| crystal | symmetry | case | theory | remark | calculated band gap [eV] | measured |
|---|---|---|---|---|---|---|
| Zr2CuSi4 (0 0 1) surface | Cmcm | 7.3-Å-thick slab | DFT-LDA | - | 0.0 | - |
| Pd6Au5In | Immm | (001) surface, 6.2 Å film | r2SCAN+SOC | - | 0.0 | - |
| AlSCl | P3m1 | - | LDA+SOC | - | 3.5 | - |
| VPt4S3Se7 | Cm | sheet, layer count 2 | r2SCAN+D3(BJ) | doubtful: the gap is so narrow that the bands may be crossed or inverted | 0.0 | - |
| TiMoAl2 (0 1 0) surface | Imm2 | 8.4-Å-thick slab | HSE03 | - | 0.0 | - |
| Al3GaSe3S2 | Cm | - | r2SCAN meta-GGA | - | 0.0 | - |
| CsRbLiDyBr6 | Pmmm | - | r2SCANh | - | 2.5 | - |
| LaGd2Al3F18 | Immm | - | HISS | - | 10.4 | - |
| BaZn3Ga | I4mm | (100) surface, 9.0 Å film | r2SCAN+D3(BJ)-ATM+SOC | - | 0.0 | - |
| HfZrIn2N4 | Imma | - | r2SCAN+SOC | - | 0.0 | - |
| Si2CGe | Cm | - | vdW-DF3-opt2 | - | 0.0 | - |
| Ag2CdP2S6 | C2/c | sheet, layer count 2 | HLE17 | - | 2.7 | bulk Ag2CdP2S6 (C2/c): band gap 2.49 eV (298 K, diffuse reflectance) |